DFT results

With an estimate of Ce³⁺'s light (r²SCAN+U ΔSCF and a learned potential's force constants), we obtain for triclinic Al17 Gd8 Lu4 N3 O45 Si3 (P1, no. 1) an estimated ΔE$_{Stokes}$(Ce³⁺) of 0.35 eV and an estimated PL linewidth of each Ce(III) doublet component at T = 300 K of 261 meV.